First-principles data

Sn2ZrBa3O9 (P4/mmm) ((001)-plane biaxial strain: +2.4%, cell clamped out of plane) was studied in DFT (PBE) (remark: without LO-TO splitting), where its highest phonon wavenumber at q = 0 (without LO–TO splitting) equals 672 1/cm.

hcp Rh (P63/mmc) (at 6 GPa) was studied in MEAM (force field) (remark: without LO-TO splitting), where its highest phonon wavenumber at q = 0 (without LO–TO splitting) equals 333 1/cm.

Within DFT (PBEsol), ScBN2 (P3m1) is found to have an E_f of -0.92 eV atom⁻¹.

Within DFT (PBEsol), A15 Ta3Au (Pm-3n) (+0.75% biaxial strain in the (001) plane) is found to have a V/N of 17.5 A^3/atom. When unstrained Ta3Au (Pm-3n) is measured, the volume is 17.78 Å³/atom (diffraction).

2H-SiC (P63mc) (-2.25% uniaxial strain along [11-20], other dimensions held) was studied in GLLB-SC, where its mh* (harmonic average over directions) equals 0.699 m0. In the lab, unstrained SiC (phase not stated) shows a hole mass of 1 m_e.

Within BLYP, fluorite-type MgF2 is found to have a computed bandgap of 6.06 eV. Measurements on MgF2 (P42/mnm) find a band gap of 12.4 eV (reflectance).

Within DFT (PBE), AlInSc4N6 (C2/m) ([001] axis strained uniaxially by -1%) is found to have a V/N of 11.2 A^3/atom.

Within WC, ordered Sc0.25Ga0.25Al0.5N (Pm) ([010] axis strained uniaxially by +2.25%) is found to have a computed bandgap of 2.86 eV.

rock-salt MgSe (Fm-3m) ((111)-plane biaxial strain: +2.4%, cell clamped out of plane) was studied in HSE06@PBE, where its computed bandgap equals 2.47 eV. Measurements on unstrained MgSe (zinc blende, F-43m) find a band gap of 4.05 eV (300 K).

Within DFT (PBEsol), DyHf2Zr (Pmm2) is found to have an E_f of 0.07 eV atom⁻¹.

Within MACE-MPA-0 (machine-learned potential), ordered HgS0.5Se0.25Te0.25 (P3m1) (P3m1 ordered phase, 10% dissimilar pairs) is found to have a V/N of 30.6 A^3/atom.

Nb2Zr2HfN5 (R3m) was studied in MACE-MPA-0 (machine-learned potential), where its V/N equals 11.6 A^3/atom.

Within DFT (PBE), ScY (P-6m2) (biaxially strained by +2.4% in the (0001) plane) is found to have a minimum optical phonon frequency ω_min at the Γ point (imaginary modes negative) of 115.7 1/cm.

cubic perovskite TiCaO3 was studied in DFT (PBE), where its computed bandgap equals 1.86 eV. Measurements on TiCaO3 (perovskite) find a band gap of 3.5 eV (approximate value).

As4S4TeSe (Imm2) (+3% uniaxial strain along [100]) was studied in r2SCAN+D3(BJ), where its distance from As to its farthest first-shell neighbor equals 2.508 Å and its strain averaged over the two transverse directions equals 0.128 %.

β-Ge3N4 (P63/m) (biaxially strained by -0.5% in the (0001) plane) was studied in DFT (PBEsol), where its out-of-plane strain normal to (0001) equals 0.237 %.

ordered Sn0.5Ge0.5S (R-3m) was studied in MACE-MPA-0 (machine-learned potential), where its V/N equals 22.6 A^3/atom.

ordered LiTa0.5Nb0.5O3 (P4/m) was studied in DFT (PBE), where its mh* (harmonic average over directions) equals 1.718 m0.

Within PET-OMAD-S (machine-learned potential), an isolated sheet of MoS2 (uniaxial ε = -1% along the shortest lattice translation) (remark: without LO-TO splitting) is found to have a highest phonon wavenumber at q = 0 (without LO–TO splitting) of 463 1/cm.

Within PET-MAD-S 1.6 (machine-learned potential), ordered NaMg0.5Zn0.5As (P-4m2) ((001)-plane biaxial strain: +2%, cell clamped out of plane) is found to have a minimum optical phonon frequency ω_min at the Γ point (imaginary modes negative) of 91.42 1/cm.

Within WC, Rb (Im-3m) is found to have a DOS near EF (about ±0.2 eV) of 0.887 states/eV per atom and an average Fermi velocity of 7.311 10⁵ m/s.

NbHfO4 (Pc) was studied in DFT (PBE), where its E_f equals -3.01 eV atom⁻¹.

HfSr2GeO6 (Fm-3m) (P = 5 GPa) was studied in HSE03, where its computed bandgap equals 6.22 eV.

Within DFT (PBEsol), MoW2GeSi5 (Cm) ((100)-plane biaxial strain: +3%, cell clamped out of plane) is found to have a DOS near EF (about ±0.2 eV) of 0.130 states/eV per atom, an E_strained − E_unstrained of 40.24 meV per atom and a mean in-plane stress σ∥ (positive = tensile) of 14.74 GPa.